Q: What does HSEsol give for fluorite PrO2 (at 4 GPa)?
A: The net magnetic moment is 0.33 μB/atom.

Q: What does AM05 give for AlNi3Fe3Sb (space group Amm2) (+0.75% biaxial strain in the (001) plane)?
A: The net magnetic moment is 0.81 μB/atom.

Q: What does r2SCAN give for Mo2FeRbO8 (space group P-3m1)?
A: The net magnetic moment is 0.42 μB/atom.

Q: What does PBE give for AlVO3 (space group R3c) (spins alternating (10-10) planes)?
A: The net magnetic moment is 0.00 μB/atom.

Q: What does rev-vdW-DF2 give for GeMo2SnTe6 (space group R3) (-1% biaxial strain in the (0001) plane)?
A: The net magnetic moment is 0.41 μB/atom.

Task: estimate the HSE06 result for zircon-type VGdO4.
Answer: net magnetic moment 1.17 μB/atom

Task: estimate the PBE result for Ta3Cr2HfN6 (space group Pmm2).
Answer: net magnetic moment 0.44 μB/atom

Task: estimate the PBEsol result for Ni3Fe2 (space group R-3m) (-0.75% biaxial strain in the (0001) plane).
Answer: net magnetic moment 1.32 μB/atom
In the lab, unstrained Fe0.4Ni0.6 (alloy, Fm-3m) shows a saturation moment per atom of 1.5 μB (magnetisation).

Task: estimate the r2SCAN result for NaMgFeF6 (space group P-31c).
Answer: net magnetic moment 0.00 μB/atom

Q: What does PBE give for CoCrZr (space group Amm2)?
A: The net magnetic moment is 0.05 μB/atom.

Q: What does PBE+U give for Ti4FeMnO8 (space group F-43m) (+2% biaxial strain in the (001) plane) (remark: doubtful: the cells may be in different spin or electronic states, so their differences needn't come from the stated change)?
A: The net magnetic moment is 0.49 μB/atom.

Q: What does PBEsol give for Hg2MnS3 (space group I-4m2) (+1.5% biaxial strain in the (100) plane, other dimensions held)?
A: The net magnetic moment is 0.00 μB/atom.

Task: estimate the PBEsol result for VTi2HfO8 (space group Pm) (+2.4% uniaxial strain along [100]).
Answer: net magnetic moment 0.08 μB/atom

Q: What does vdW-DF-C09 give for CoFe3 (space group P4/mmm)?
A: The net magnetic moment is 2.25 μB/atom.
Measurements on Fe0.75Co0.25 (alloy, Im-3m) find a saturation moment per atom of 2.45 μB (magnetization).

Q: What does PBEsol give for Na6MnCl8 (space group Fm-3m) (+3% uniaxial strain along [110])?
A: The net magnetic moment is 0.33 μB/atom.

Q: What does r2SCAN give for Fe3Li2SbO8 (space group Cc)?
A: The net magnetic moment is 0.00 μB/atom.

Q: What does PBE give for Co6TiGe3Si3 (space group P6mm)?
A: The net magnetic moment is 0.00 μB/atom.

Q: What does LAK give for karelianite (V2O3) (remark: not the ground state)?
A: The net magnetic moment is 0.00 μB/atom.

Task: estimate the PBEsol result for Fe2AsBr (space group P-6m2).
Answer: net magnetic moment 1.00 μB/atom

Q: What does RPBE give for TaFeCaPbO6 (space group F-43m)?
A: The net magnetic moment is 0.50 μB/atom.

Task: estimate the PBE result for MoMnBa2O6 (space group Fm-3m) (at 4.5 GPa).
Answer: net magnetic moment 0.38 μB/atom

Task: estimate the PBE result for CoNiPBr (space group P3m1).
Answer: net magnetic moment 0.49 μB/atom

Task: estimate the r2SCAN result for MnLiF3 (space group P6_322) (remark: not the ground state).
Answer: net magnetic moment 1.00 μB/atom

Q: What does rev-vdW-DF2 give for MnBr2 (space group P-1) (on the lattice of CrBr2)?
A: The net magnetic moment is 0.00 μB/atom.

Task: estimate the HSE06 result for olivine FeLiAsO4.
Answer: net magnetic moment 0.57 μB/atom

Task: estimate the r2SCAN result for Mn3Na2K2O6 (space group P-1).
Answer: net magnetic moment 0.00 μB/atom

Q: What does AM05 give for PdCo (space group Pm-3m)?
A: The net magnetic moment is 1.11 μB/atom.
Experiment gives PdCo (Fm-3m) a saturation moment per atom of 1.16 μB (extrapolated to 0 K and infinite field, magnetic induction).

Q: What does PBE give for TaTiO4 (space group Cmmm) (-3% uniaxial strain along [010], other dimensions held)?
A: The net magnetic moment is 0.12 μB/atom.

Task: estimate the revTPSS result for LaBiRu2O6 (space group R3).
Answer: net magnetic moment 0.20 μB/atom

Q: What does PBE give for NiPd (space group P-6m2)?
A: The net magnetic moment is 0.56 μB/atom.

Task: estimate the PBEsol result for NiLiP2O7 (space group C2).
Answer: net magnetic moment 0.09 μB/atom

Task: estimate the PBEsol result for nickeline (NiAs) (on the lattice of MnAs).
Answer: net magnetic moment 0.00 μB/atom